First-principles data

According to Boltzmann equation in the hybrid HSE06, KTaO3 (potassium tantalate) (space group Pm-3m, no. 221) (temperature: 300) has a mean lattice thermal conductivity at 300 K by the Boltzmann equation in HSE06 of 6.43 W/(m K), a lattice thermal conductivity in its worst direction at 300 K by the Boltzmann equation in HSE06 of 6.43 W/(m K), a ratio of the best direction's lattice thermal conductivity to the worst's at 300 K by the Boltzmann equation in HSE06 of 1.00, a mean width of the phonons, as a share of their frequency, at 300 K by the Boltzmann equation in HSE06 of 4.69 % and a share of the lattice thermal conductivity that is tunnelling between modes at 300 K by the Boltzmann equation in HSE06 of 10.31 %. In experiments on it, the thermal conductivity is 13.1 W/(m K) (300 K).
At the r2SCAN meta-GGA level, Rb7Na6Cu30Au14 (space group P4/mmm, no. 123) shows a net magnetic moment of 0.00 μB/atom.